First-principles data

Task: estimate the SevenNet-l3i5+D3(BJ) (machine-learned potential) result for Sr2ScBiO6 [P4/mmm, tetragonal].
Answer: modulus of rigidity (Hill average) 67.64 GPa, isotropic Young's modulus in the Voigt–Reuss–Hill (VRH) scheme 171.9 GPa, elastic constant C11 272.1 GPa, elastic constant C12 58.20 GPa, elastic constant C13 54.63 GPa and elastic constant C33 247.8 GPa

Q: What does LDA give for AlB3P4 [P-43m]?
A: The crystallographic density D_x is 2.823 g/cc, the ⟨d_NN⟩ is 2.040 Å, the lattice parameter a is 4.760 Å and the mean bond length between the B site and its 4 nearest neighbours is 2.014 Å.

Q: What does PBEsol give for a free-standing 2D crystal of GeS (+1.2% in-plane uniaxial strain perpendicular to the shortest lattice vector)?
A: The lowest optical phonon frequency at Γ (imaginary shown as negative) is 83.69 cm⁻¹.

Q: What does PET-OMAD-S (machine-learned potential) give for Heusler LiNi2Sn ((110) plane strained biaxially by -1%)?
A: The V/N is 12.8 Å3/atom.
In the lab, unstrained LiNi2Sn (Fm-3m) shows a volume of 13.25 Å³/atom (diffraction).

Task: estimate the r2SCAN result for Sc2InN3 [P-3m1] (+2% uniaxial strain along [0001], other dimensions held) (remark: without LO-TO splitting).
Answer: highest-frequency Γ mode without LO–TO splitting 619 cm⁻¹

Q: What does PBEsol give for Si2GeC [P-4m2] (+1.6% uniaxial strain along [110])?
A: The DOS near E_F (about ±0.2 eV) is 0.208 states/eV per atom and the average band velocity magnitude at E_F is 4.987 10⁵ m/s.

Task: estimate the GLLB-SC result for Na2Si2O5 [Ccc2, orthorhombic] ((001) plane strained biaxially by +1%).
Answer: effective mass of electrons 0.57 m₀

Q: What does PBE+D3(BJ) give for In2Ga2SSe3 [P3m1]?
A: The elastic constant C13 is 11.00 GPa, the elastic constant C33 is 37.51 GPa and the elastic constant C44 is 8.85 GPa.

Q: What does HSE06 give for ThZr2O6 [P-31m, trigonal]?
A: The calculated band gap is 5.76 eV.

Task: estimate the r2SCAN result for Na6Cl5Br [Cmmm, orthorhombic] (remark: doubtful: it includes the strain energy of another functional's geometry).
Answer: formation energy from the elements -2.05 eV atom⁻¹

Task: estimate the PBE0@PBE result for InAl2Sb2As [P3m1, trigonal] (at 6 gigapascals).
Answer: calculated band gap 1.84 eV

Q: What does GFN1-xTB (tight binding) give for ZrWS2Se2 [Pm, monoclinic] (remark: doubtful: it relaxed to a cell whose proportions differ from the given one's by over 8%)?
A: The lowest optical phonon frequency at Γ (imaginary shown as negative) is 18.82 cm⁻¹.

Q: What does PET-OMAD-S (machine-learned potential) give for WMoO6 [Cmm2, orthorhombic] (+1.5% [001] uniaxial strain)?
A: The V/N is 14.0 Å3/atom.

Task: estimate the LDA result for BaPbSn2O6 [P4/mmm].
Answer: formation energy from the elements -2.15 eV atom⁻¹

Task: estimate the SevenNet-0+D3(BJ) (machine-learned potential) result for orthorhombic SiSe2 [Ibam] (+1% biaxial strain in the (100) plane) (remark: doubtful: it relaxed to a cell whose proportions differ from the given one's by over 8%).
Answer: strain energy E_s 0.628 meV per atom and average in-plane stress (tensile positive) 0.374 GPa

Task: estimate the MACE-MPA-0 (machine-learned potential) result for MgZnSSe [P3m1] (-2% biaxial strain in the (0001) plane).
Answer: V/N 22.9 Å3/atom